At the DFT (r2SCAN) level, monoclinic Zn₃TeS₂ (space group Cc) shows a D_calc of 4.82 g cm⁻³, a decomposition energy (negative if stable) of 42 meV per atom and a cohesion energy of 2.90 eV per atom.
At the r²SCAN+rVV10 level, Y3RuSb4 (space group P4/nmm) (no spin) shows an enthalpy of formation of -0.93 eV per atom.
At the DFT (r2SCAN) level, rhombohedral Ca₄VO₅ (space group R-3m) shows a D_calc of 3.77 g cm⁻³, a decomposition energy (negative if stable) of 33 meV per atom and a cohesion energy of 5.72 eV per atom.
According to r²SCAN+rVV10, the (001) face of triclinic PdTe₇O₁₅ (space group P1) has a γ_surf of 0.27 J/m2.
According to DFT (r2SCAN), the (100) surface of Co3NiAlSi3 (space group P21) (no spin) has a vacuum work function of 4.60 eV.
According to r²SCAN+rVV10, triclinic WAl₂As₄ (space group P1) (remark: the magnetic order is undecided) has a site magnetic moment (max.) of 0.09 μ_B, a spontaneous magnetization of 0.00 T, a magnitude of the spin polarization at the Fermi level of 16 % and a magnetic energy difference ΔE = E_other − EFM (lowest-energy other order) of 2 meV per magnetic atom.
According to DFT (r2SCAN), hexagonal EuTiCr₃As₅ (space group P6₃mc) has an enthalpy of formation of -0.59 eV per atom.
At the G0W0 with the Bethe-Salpeter equation (from r²SCAN) level, BaB2O4 (space group R3c) shows a calculated G0W0+BSE optical gap of 6.96 eV, a lowest direct exciton energy (G0W0+BSE) of 7.05 eV and a calculated Eb of the optical-gap exciton of 0.92 eV. Experimentally, it has an optical gap of 6.43 eV.
According to DFT (r2SCAN), rhombohedral VSi₂P₄ (space group R3m) has a rigidity modulus of 28 GPa and a Young's modulus of 68 GPa.
According to PBEsol+DMFT at 600 K with a fixed double counting, paramagnetic, tetragonal LaMn₂P₄ (space group I4/mmm) (double counting: fixed, bands: pbesol, kelvin: 600) has a DMFT bandgap Eg in the PM phase of 0.0 eV, a mass renormalisation factor within DMFT of 1.88, a DMFT Sommerfeld coefficient per mole of formula units of 39.5 mJ/(mol K²), a max. long-lived local moment mz (DMFT, PM phase) of 0.89 μ_B and a largest equal-time local moment ⟨m_z²⟩^(1/2) from dynamical mean-field theory (DMFT) of 2.09 μ_B.
At the DFT (r2SCAN) level, SrCa2In2N4 (space group P-3m1) shows an enthalpy of formation of -0.53 eV per atom.
According to DFT (r2SCAN), rhombohedral CsAgF₆ (space group R-3) has a D_calc of 4.22 g cm⁻³, a decomposition energy (negative if stable) of -42 meV per atom and a cohesion energy of 2.61 eV per atom.
According to G0W0@r²SCAN (with r²SCAN's spin-orbit coupling added), Rb3SbTe4 (space group Cmc21) has a minimum vertical band gap from one-shot GW with spin-orbit coupling of 1.77 eV and a calculated Eg,dir − Eg (G0W0+SOC) of 0.00 eV.
According to DFT (r2SCAN), Hf3O5 (space group P21) has an atomic volume of 12.2 Å³ per atom.
At the DFT (PBEsol) level, BN (space group F-43m) shows a net magnetic moment μ of 0.00 Bohr magnetons per atom.
At the DFT (r2SCAN) level, Sc2Co3Ni5 (space group P3m1) shows a D_calc of 7.41 g cm⁻³, a decomposition energy (negative if stable) of 33 meV per atom, a cohesion energy of 4.82 eV per atom and a Fermi-level density of states of 0.81 per eV per atom.
At the r²SCAN+rVV10 level, the (001) surface of LaMnSbTe (space group P4/nmm) shows a vacuum work function of 3.75 eV.
According to DFT (r2SCAN), rhombohedral GdIn₂O₄ (space group R-3m) (remark: the magnetic order is undecided) has a net magnetic moment μ of 0.00 Bohr magnetons per atom.
At the r²SCAN+U level, monoclinic KFeO(CO₃) (space group P2₁/c) shows a net magnetic moment μ of 0.00 Bohr magnetons per atom.
At the DFT (r2SCAN) level, tetragonal GeIr₂O₆ (space group P4₂/mnm) shows a net magnetic moment μ of 0.00 Bohr magnetons per atom.
According to r²SCAN+rVV10, orthorhombic YTiF₇ (space group Pmmn) has an enthalpy of formation of -4.00 eV per atom.
At the DFT (r2SCAN) level, monoclinic Mg₅SiP₂ (space group C2/c) shows a calculated band-gap energy of 0.99 eV.
According to r²SCAN+U+rVV10, monoclinic Ga₂TiO₄Se (space group P2₁/c) has an atomic volume of 13.3 Å³ per atom.
According to r²SCAN+U+rVV10, monoclinic Bi₂CoO₅ (space group C2/m) (remark: the magnetic order is undecided) has a net magnetic moment μ of 0.20 Bohr magnetons per atom.